Calculated properties

stibiocolumbite (NbSbO4) by an optimally tuned hybrid with spin-orbit coupling → theoretical band gap Eg 4.01 eV [observed: band gap 3.12 eV (powder)]
monoclinic SrNi2O4 (P21/m) by r2SCAN+U → formation energy from the elements -1.63 eV/atom
hexagonal CaLaNi4Pt6 (P6/mmm) by DFT (r2SCAN) → formation energy from the elements -0.61 eV/atom
monoclinic Mo9O26 (P2/c) by r2SCAN+U → average volume per atom 14.3 Å³/atom [observed: volume 13.86 Å³/atom (diffraction)]
monoclinic Mg4In2O6(O2) (P21/c) by DFT (r2SCAN) → crystal density 5.13 g/cm³, energy relative to the most stable decomposition products 94 meV atom⁻¹, E_coh per atom 4.72 eV/atom
orthorhombic Sn2Nb2O5 (Pma2) by r2SCAN+rVV10 → crystal density 6.62 g/cm³, energy relative to the most stable decomposition products 214 meV atom⁻¹, E_coh per atom 5.92 eV/atom, electronic density of states at the Fermi level N(EF) 0.05 per eV per atom
trigonal YIn3N4 (P-3m1) by DFT (r2SCAN) → formation energy from the elements -0.50 eV/atom
tetragonal Ba4Sc2Cr4HfV2As2O8 (P4/mmm) by DFT (r2SCAN) (remark: the magnetic order is undecided) → largest atomic magnetic moment 2.68 μB, saturation magnetisation μ_0M_s 0.26 T, spin polarization ratio at the Fermi energy (absolute value) 25 %
Li4O (Pmmn) by DFT (r2SCAN) → net spin moment 0.00 Bohr magnetons per atom
rhombohedral RbFe(CO3)2 (R-3) by r2SCAN+U → net spin moment 0.00 Bohr magnetons per atom
orthorhombic BaLu2Se4(001) (Pnma) by DFT (r2SCAN) → surface energy 0.65 J/m²
tetragonal La2CoTiAsN3 (P4/nmm), double counting: fixed, bands: pbesol, kelvin: 600 by PBEsol+DMFT at 600 K with a fixed double counting → magnetic-ion PDOS normalized to the total DOS at the poorer DMFT gap edge (0 when the gap is absent or determined by a wide band) 0.00 %